Computed values

With DFT (PBEsol), we obtain for VSiC2 (space group P3m1) a minimum optical phonon frequency ω_min at the Γ point (imaginary modes negative) of 106.3 cm-1.
Calculations on ordered Ge0.25Si0.75O2 (space group #71) with rigid-ion Morse (force field) yield a cell volume per atom of 8.6 Å^3/atom.
With rev-vdW-DF2, we obtain for tetragonal AgGaS2(110) (6.1 Å thick film) an electron affinity of 4.37 eV.
Calculations on the Re_Mo^{0} defect (site 1 of 2) in Mo3ReS8 (space group #44) (supercell size: 24 atoms) with r²SCAN+D3(BJ) (remark: doubtful) yield a density of states within about 0.4 eV of the Fermi energy of 0.349 states/eV per atom.
Calculations on Cs2Ca2BrCl5 (space group #139) with PET-OMat-S+D3(BJ) (machine-learned potential) yield a G_VRH of 13.76 GPa, a Young's modulus (Voigt–Reuss–Hill average) of 34.97 GPa, a maximum zone-centre vibrational frequency of the computational cell of 263.5 cm-1, a Voigt-Reuss-Hill Poisson ratio ν_VRH of 0.271, a longitudinal sound velocity v_l (polycrystalline) of 3.757 km/s and a speed of sound (shear waves, polycrystal) of 2.107 km/s.
Calculations on Al3GaTe3Se (space group Immm) with SevenNet-l3i5 (machine-learned potential) yield a cell volume per atom of 24.1 Å^3/atom.
With DFT (PBEsol), we obtain for the Mn_Fe defect (site 1 of 2) in Fe2NiB3 (space group #63) (with 12.5% manganese) a density of states within about 0.4 eV of the Fermi energy of 0.601 states/eV per atom, a degree of spin polarisation around E_F of -27.71 %, a total magnetic moment per cell of 8.556 μ_B and a highest spin magnetic moment among all atomic sites of 1.312 μ_B.
Calculations on a 2D sheet of tetradymite-type Bi2Se2Te (2L) with LDA (VWN) yield a theoretical direct band gap of 0.641 eV. Measurements on bulk Bi2Se2Te (alloy, R-3m) find a band gap of 0.25 eV (ARPES at 10-80 K).
Calculations on SnSi5Ge6 (space group #6) with r2SCAN meta-GGA yield a unit-cell parameter a of 6.911 Å, a b of 3.984 Å, a c-axis length of 9.770 Å, a crystallographic density D_x of 4.290 g/cm3, an average nearest-neighbor distance of 2.411 Å and a conventional unit cell angle β of 90.07 deg.
With r2SCAN meta-GGA, we obtain for a 2D sheet of SnGePBr an electron affinity of 4.24 eV.
With optB86b-vdW, we obtain for a neutral Mn vacancy (site 2 of 2) in MnSb2Se4 (space group P-1) (28-atom cell, from the pure elements) (remark: not the ground state; doubtful: it includes the strain energy of another functional's geometry) a ΔE_f of 0.79 eV.
With r2SCAN meta-GGA, we obtain for the (100) surface of Ag2CuSn (space group Pmn21) (7.1 Å film) a vacuum work function of 4.49 eV.
With PET-OMat-S (machine-learned potential), we obtain for Li6VBr7Cl (space group #107) a G_VRH of 13.57 GPa, a Young's modulus (Voigt–Reuss–Hill average) of 33.96 GPa, a maximum zone-centre vibrational frequency of the computational cell of 355.5 cm-1, an E_mix (ref. Li6VCl8 and Li6VBr8, both Fm-3m) of 3.466 meV/atom, a Voigt-Reuss-Hill Poisson ratio ν_VRH of 0.252 and a longitudinal sound velocity v_l (polycrystalline) of 3.424 km/s.
Calculations on the (110) surface of KNaH2 (space group P4/mmm) (15.4 Å film) with DFT (PBEsol) (remark: doubtful: it includes the strain energy of another functional's geometry) yield a surface formation energy of 0.10 J m-2.
Calculations on a 2D sheet of ordered WS1.25Se0.75 (space group #8) (2L) with HSE06@PBE (remark: doubtful) yield an ionization energy of 4.74 eV.
With DFT (PBEsol), we obtain for the Sn_Mn defect (site 1 of 2) in tetragonal spinel Mn3O4 (1 out of 12) (remark: doubtful: the moment doesn't fit the electron count, so bands are partly filled on this k-mesh) a total magnetic moment per cell of 16.61 μ_B and a highest spin magnetic moment among all atomic sites of 4.043 μ_B.
With DFT (PBEsol), we obtain for SnGe2SiO8 (space group #3) a CBM effective mass of 0.24 m0.
With r²SCAN+rVV10, we obtain for LiCoAs(100) (space group #129) (7.5 Å thick film) a vacuum work function of 4.24 eV.
With HSE06 hybrid DFT, we obtain for MgCd2Te3(11-20) (space group #156) (4.6 Å thick film) a theoretical VBM–CBM gap of 2.98 eV.
Calculations on ordered Ge0.5Si0.5O2(110) (space group #20) (10.1 Å thick film) with HSE06@PBE yield an ionization energy of 9.75 eV.
With DFT (PBEsol), we obtain for the B_i^{0} defect in face-centered cubic Li (supercell size: 36 atoms) a density of states within about 0.4 eV of the Fermi energy of 0.464 states/eV per atom.
With PBE+D3(BJ), we obtain for a sheet of NaLiNb2Br12 (space group Pc) (1 layer) an average nearest-neighbor distance of 2.552 Å, an out-of-plane distance between the outermost atoms of 9.792 Å, a unit-cell parameter a of 6.541 Å and a b of 7.088 Å.
Calculations on the B_C defect (next to 1 Nb, 4 Ta and 1 Ti) in TiTa2NbC4 (space group #65) (with 12.5% boron) with r2SCAN meta-GGA yield a unit-cell parameter a of 6.306 Å, a b of 8.900 Å, a c-axis length of 3.153 Å, an average nearest-neighbor distance at the 6-coordinate dopant site of 2.238 Å and a relative variation of the volume per atom of 1.098 %.
With DFT (PBEsol), we obtain for In3Ga2Al2As7 (space group #160) a unit-cell parameter a of 4.137 Å and a c-axis length of 71.04 Å.
Calculations on the Ga_Pt defect in C15 SrPt2 (1 out of 16) with DFT (PBE) yield a density of states within about 0.4 eV of the Fermi energy of 0.508 states/eV per atom.
With DFT-LDA, we obtain for In6Ga6As2PSb9 (space group #1) (remark: doubtful: it includes the strain energy of another functional's geometry) an E_mix (ref. In2Ga2AsSb3 and In2Ga2PSb3, both Cm) of 0.076 meV/atom.
Calculations on the V_Ti^{0} defect (site 2 of 2) in Hf2Ti3CN4 (space group #166) (vs. pure elements, 40 atoms/cell) with r²SCAN+SOC (remark: doubtful: it includes the strain energy of another functional's geometry) yield a ΔE_f of 3.53 eV.
With DFT (PBEsol), we obtain for ZrGeO4 (space group I41/a) a unit-cell parameter a of 4.869 Å, a c-axis length of 10.54 Å, a crystallographic density D_x of 6.061 g/cm3, an average nearest-neighbor distance of 1.840 Å and an average distance d_avg from Ge to the 4 nearest atoms of 1.780 Å. In the lab, it shows a = 4.87, c = 10.57 Å (scheelite type).
Calculations on the In_Mg defect (site 1 of 2) in MgZn2O3 (space group #156) (1 out of 6) with DFT (PBE) yield a substitution energy of 3.46 eV.
With r2SCAN meta-GGA, we obtain for TlGaTe2 (space group #140) a unit-cell parameter a of 8.588 Å, a c-axis length of 6.884 Å, a crystallographic density D_x of 6.924 g/cm3, an average nearest-neighbor distance of 2.852 Å and an average distance d_avg from Ga to the 4 nearest atoms of 2.656 Å. Measurements on it find a = 8.43, c = 6.858 Å (TlSe type, 298 K, X-ray powder diffraction).
With r²SCAN+rVV10, we obtain for a 2D sheet of Sn2GeSe6 (space group #162) (number of layers: 1) an E_form of -0.28 eV/atom.
Calculations on PbSiGe2(010) (space group #8) (10.5 Å thick film) with r2SCAN meta-GGA (remark: doubtful: it includes the strain energy of another functional's geometry) yield a surface formation energy of 0.81 J m-2.